First-principles data

| Formula | Space group | Method | Remark | Average volume per atom [Å^3/atom] | lab value |
|---|---|---|---|---|---|
| Ba₂Sc₂Au₂Te₅Se | Pm, no. 6 | r²SCAN | - | 30.6 | - |
| Nb2Ir6Al3Si | I4mm | PBEsol | - | 14.0 | - |
| RbK₂MoSe₄ (rubidium potassium molybdenum selenide) | I4̄2m, no. 121 | PBEsol | - | 31.7 | - |
| Ru3Pd3Al5Ga | Cmm2 | PBEsol | - | 13.6 | - |
| RbCdBiBrCl₅ | P1, no. 1 | HSE06 | - | 35.1 | - |
| USbAsO₆ | Cm, no. 8 | rVV10 | - | 14.7 | - |
| K2PbMo2O8 | R-3m | HSE06 | - | 17.1 | - |
| TaIrSi (tantalum iridium silicide) | Pnma, no. 62 | r2SCAN+D3(BJ) | - | 14.5 | volume 14.64 Å³/atom (diffraction) |
| RbKBi2O4 | C2 | PBEsol | - | 19.9 | - |
| Ti₄Ni₃PtGe₄ (titanium nickel platinum germanide) | P4̄3m, no. 215 | r2SCAN+rVV10 | - | 15.4 | - |
| Hg₈MgCdSe₈Te₂ | C2, no. 5 | PBEsol | - | 29.8 | - |
| B1 PbTe | - | PET-OMat-S (machine-learned potential) | - | 35.5 | volume 33.36 Å³/atom (120 K, diffraction) |
| Mn₃SnN (manganese tin nitride) | Cmcm, no. 63 | SevenNet-l3i5 (machine-learned potential) | - | 12.3 | - |
| Cs₂Sr₄BiSbO₁₀ | C2/m, no. 12 | HSE06 | - | 17.1 | - |
| Mg-Nb-Fe-Ni compound MgNbFeNi | F4̄3m, no. 216 | PET-OMat-S (machine-learned potential) | - | 14.1 | - |
| KTlCl₂ (potassium thallium chloride) | R3m, no. 160 | PBEsol | - | 31.0 | - |
| YAgTe₂ (yttrium silver telluride) | P3̄m1, no. 164 | PBEsol | - | 27.3 | - |
| perovskite SmScO₃ | - | MACE-MPA-0 (machine-learned potential) | - | 12.9 | volume 12.70 Å³/atom (diffraction) |
| Hf₃Si₂ (hafnium silicide) | P4/mbm, no. 127 | PET-MAD-S 1.6 (machine-learned potential) | - | 17.9 | - |
| Sc-Pd-Zn-In compound Sc₂Pd₄ZnIn | R3̄m, no. 166 | r²SCAN | - | 16.6 | - |
| RbGdTe4 | P4/nbm | SevenNet-0 (machine-learned potential) | - | 37.0 | volume 35.29 Å³/atom (diffraction) |
| Pt-Pd-Au compound PtPd₃Au₂ | P4/mmm, no. 123 | EAM (force field) | - | 15.5 | - |
| NbMnRuAl | F-43m | PBEsol | - | 13.7 | - |
| SrPd₂Sb (strontium palladium antimonide) | Pmmn, no. 59 | r²SCAN | - | 23.7 | - |
| Pt-Al-In-Ga compound PtAl₂In₂Ga | P4̄m2, no. 115 | MACE-MPA-0 (machine-learned potential) | - | 20.9 | - |
| Ta₂Pt₂SiGe | Pm, no. 6 | HSE06 | - | 15.7 | - |
| Ca-La-Ir compound Ca₂La₃Ir₂ | C2/m, no. 12 | SevenNet-0 (machine-learned potential) | - | 30.5 | - |
| Cs₂MnBr₆ (cesium manganese bromide) | Fm3̄m, no. 225 | PET-OMat-S (machine-learned potential) | - | 37.0 | - |
| Sc5ZrIn4 | P4/mmm | MACE-MPA-0 (machine-learned potential) | doubtful: it relaxed to a cell whose proportions differ from the given one's by over 8% | 22.9 | - |
| Zr-Ti-Mn compound ZrTi₂Mn | P4/mmm, no. 123 | r²SCAN | - | 16.6 | - |
| HfNb₂Sb (hafnium niobium antimonide) | Cmcm, no. 63 | r²SCAN | - | 20.1 | - |
| Ce-Ru-Sn compound CeRu₄Sn₆ | I4̄2m, no. 121 | r²SCAN | - | 21.1 | - |